Calculated properties

sarcopside-type Ni3(PO4)2 was studied in r²SCAN+U, where its formation energy equals -2.00 eV atom⁻¹.

Measurements on TiAl3 (tI8, I4/mmm) find a bulk modulus of 105.6 GPa (polycrystal, average of single-crystal constants). L12 TiAl3 (space group Pm-3m) was studied in GGA-PBEsol, where its incompressibility equals 112 GPa.

Within r²SCAN, ZrNiSi2 (space group Pbam) is found to have a rigidity modulus of 89 GPa and a modulus of elasticity of 227 GPa.

Within r²SCAN, ScCoSi3 (space group Cmmm) is found to have an incompressibility of 139 GPa.

ε1-Cu3Ge (space group Pmmn) was studied in r²SCAN, where its formation energy equals 0.01 eV atom⁻¹.

In the lab, CaAu2 (Imma) shows a volume of 21.88 Å³/atom (diffraction). CaAu2 (space group Imma) (compare: elements) was studied in DFT-LDA, where its V_0 (LDA) equals 20.92 Å^3/atom and its LDA formation energy equals -0.715 eV atom⁻¹.

Mg4Mo3O12 (space group Pnma) was studied in r²SCAN+U, where its formation energy equals -2.42 eV atom⁻¹.

Within r²SCAN, Gd2Sn2O7 (space group Fd-3m) is found to have a cell volume per atom of 13.1 Å^3/atom.

Ga4GeC4 (space group P6_3mc) was studied in r²SCAN, where its total magnetic moment per atom equals 0.00 μ_B/atom.

SrInAs (space group Pnma) was studied in RPBE, where its nitrogen adsorption energy calculated with the RPBE functional equals 1.22 eV.

Within r²SCAN, interstitial Mg in SrNb8O14 (space group Pbam) (remark: may include the filling of a band) is found to have a single-atom magnesium binding energy in the host of 1.11 eV and an insertion voltage for a single Mg atom of 0.56 V.

Within r²SCAN, the (111) surface of HfVSi (space group P4/nmm) is found to have a surface energy γ of 2.42 J m-2.

In2Ga4O9 (space group P-3c1) was studied in a fit to the RPA's screening (on r²SCAN's bands), where its screening parameter μ equals 1.45 Å⁻¹.

Experiment gives AgBi3S5 (C2/m) a formation enthalpy of -323.4 kJ/mol (298 K, EMF). Within r²SCAN+rVV10, AgBi3S5 (space group C2/m) is found to have a formation energy of -0.40 eV atom⁻¹.

Within r²SCAN, against HSE06's band edges, a rubidium substitutional on barium (Rb_Ba) in Ba3Mo2O9 (space group R-3c) is found to have a position of the defect's donor level below E_CBM of 3.46 eV, an acceptor ionisation energy (E_A − E_V) of 0.92 eV and a depth of the deepest CTL from the closest band edge of 0.92 eV.

The (123) surface of Gd3Zn11 (space group Immm) was studied in RPBE, where its OH adsorption energy (RPBE) equals -1.14 eV, its chlorine adsorption energy calculated with the RPBE functional equals -1.88 eV and its difference in adsorption energy (Cl minus OH) calculated with the RPBE functional equals -0.741 eV.

Within r²SCAN, a neutral O vacancy in Sr4Ru3O10 (space group Cmce) (O-rich) is found to have a formation energy of 3.85 eV.

Within r²SCAN, the (0001) surface of Hf4GaN2 (space group P6_3/mmc) is found to have a surface energy γ of 2.40 J m-2.

Within r²SCAN, Sn2Te5 (space group C2/m) is found to have a formation energy of -0.10 eV atom⁻¹.

Within RPBE, the (10-10) surface of MoTe (space group P6_3/m) is found to have an oxygen adsorption energy calculated with the RPBE functional of 1.97 eV.

Within r²SCANh, Ba2Cu2HfS5 (space group C2/m) is found to have a formation energy of -1.71 eV atom⁻¹.

Tl2Zr(BO3)2 (space group R-3m) was studied in r²SCAN+rVV10, where its D_calc equals 6.67 g cm⁻³, its E_hull (compound itself excluded from the hull) equals -3 meV per atom and its energy of cohesion equals 6.12 eV atom⁻¹.

Experimentally, Cs2HgO2 (I4/mmm) has a volume of 27.46 Å³/atom (diffraction). Within r²SCAN, Cs2HgO2 (space group I4/mmm) is found to have a cell volume per atom of 28.4 Å^3/atom.

Within r²SCAN, GdNi2Ga (space group Pna2_1) (remark: the magnetic order is undecided) is found to have a total magnetic moment per atom of 1.80 μ_B/atom.

BaSm2Mo4O16 (space group C2/c) was studied in HSE (remark: 4f levels left out), where its computed direct band gap equals 4.81 eV.

The (211) surface of cubic Laves phase SrAl2 was studied in r²SCAN, where its surface energy γ equals 0.84 J m-2.

Experimentally, ZrS2 (P-3m1) has a band gap of 1.82 eV. Within HSE, 1T-ZrS2 is found to have a computed E_g of 1.67 eV.

In experiments on Ti3SiC2 (P63/mmc), the bulk modulus is 190 GPa. Ti3SiC2 (space group P63/mmc) was studied in r²SCAN, where its incompressibility equals 194 GPa.

Within r²SCAN+rVV10, CsHg2 (space group Imma) is found to have a D_calc of 8.23 g cm⁻³, an E_hull (compound itself excluded from the hull) of -20 meV per atom, an energy of cohesion of 1.04 eV atom⁻¹ and a N(E_F) of 0.62 per eV per atom.

Nb5C2 (space group C2/c) was studied in r²SCAN, where its total magnetic moment per atom equals 0.00 μ_B/atom.

The (111) surface of Zr3CdN (space group Pm-3m) was studied in r²SCAN, where its surface energy γ equals 1.95 J m-2.

Within a fit to the RPA's screening (on r²SCAN's bands), tetragonal SrHfO3 is found to have a screening parameter μ of 1.44 Å⁻¹.